First-principles data

RuPSe in P21/c, #14 by G0W0 with spin-orbit coupling -> calculated electronic band gap 0.64 eV
Mn3Co2O8 in Pmn21, #31 by hybrid DFT (HSE06) -> calculated electronic band gap 2.55 eV
In3AgAs2Te2 in P-4m2, #115 by hybrid DFT (HSE06) -> calculated electronic band gap 0.42 eV
Cu2CaO4 in I41/a, #88 by r2SCAN+rVV10 -> calculated electronic band gap 0.98 eV
TlOH·H2O in P21/c, #14 by hybrid DFT (HSE06) -> calculated electronic band gap 4.03 eV
SrGe6N8 in Imm2, #44 by DFT (r2SCAN) -> calculated electronic band gap 3.42 eV
InCdAgSe3 in Cm, #8 by r2SCAN+rVV10 -> calculated electronic band gap 0.18 eV
Au7K2Cs in Cmmm, #65 by DFT (r2SCAN) -> calculated electronic band gap 0.00 eV
LiSrPO4 in P61 by DFT (r2SCAN) -> calculated electronic band gap 5.92 eV
Na2Te2O7 in Imma by hybrid DFT (HSE06) -> calculated electronic band gap 2.69 eV
Sn2K2Se5 in C2/c, #15 by hybrid DFT (HSE06) -> calculated electronic band gap 1.68 eV
Si3Te2S in P-3m1, #164 by hybrid DFT (HSE06) -> calculated electronic band gap 0.00 eV
Al4Fe5Si in P4/mmm, #123 by DFT (r2SCAN) -> calculated electronic band gap 0.00 eV
CuPt-ordered AlGaAs2 by hybrid DFT (HSE06) -> calculated electronic band gap 1.77 eV
BaB2S4 in Cc, #9 by hybrid DFT (HSE06) -> calculated electronic band gap 3.59 eV
orthorhombic ZnGeN2 in Pna21 by hybrid DFT (HSE06) -> calculated electronic band gap 3.25 eV [experimental value: band gap 3.3 eV (orthorhombic, direct)]
Y6Sb5 in C2/m, #12 by DFT (r2SCAN) -> calculated electronic band gap 0.00 eV
SrH2Cl4 in Fddd, #70 by r2SCAN+rVV10 -> calculated electronic band gap 6.15 eV
MoHfSb4 in Cm, #8 by hybrid DFT (HSE06) -> calculated electronic band gap 0.00 eV
CdZn4S5 in Imm2 by hybrid DFT (HSE06) -> calculated electronic band gap 2.95 eV [experimental value: CdZn4S5 (alloy, F-43m): band gap 3.25 eV (film, 190 nm, optical absorption)]
Ca2CoSi2O7 in P-421m by r2SCAN+U -> calculated electronic band gap 3.67 eV
RhZr6Te2 in P-62m, #189 by DFT (r2SCAN) -> calculated electronic band gap 0.00 eV
Y3SiS2 in Immm, #71 by DFT (r2SCAN) -> calculated electronic band gap 0.00 eV
RhSbS in P213, #198 by hybrid DFT (HSE06) -> calculated electronic band gap 1.51 eV
cryolite (AlNa3F6) by hybrid DFT (HSE06) -> calculated electronic band gap 9.53 eV
InPS4 in I-4, #82 by hybrid DFT (HSE06) -> calculated electronic band gap 3.50 eV [experimental value: band gap 3.44 eV]
Zn3MnS4 in I-42m by r2SCAN+rVV10 -> calculated electronic band gap 2.48 eV
PtZrGe in F-43m, #216 by hybrid DFT (HSE06) -> calculated electronic band gap 1.59 eV
Sn4TiO10 in P-1, #2 by hybrid DFT (HSE06) -> calculated electronic band gap 3.70 eV
LiFeGeO4 in Imma by hybrid DFT (HSE06) -> calculated electronic band gap 2.60 eV
HfMgN2 in I41/amd, #141 by hybrid DFT (HSE06) -> calculated electronic band gap 1.78 eV
Cu2CdBr4 in I-42m by hybrid DFT (HSE06) -> calculated electronic band gap 2.35 eV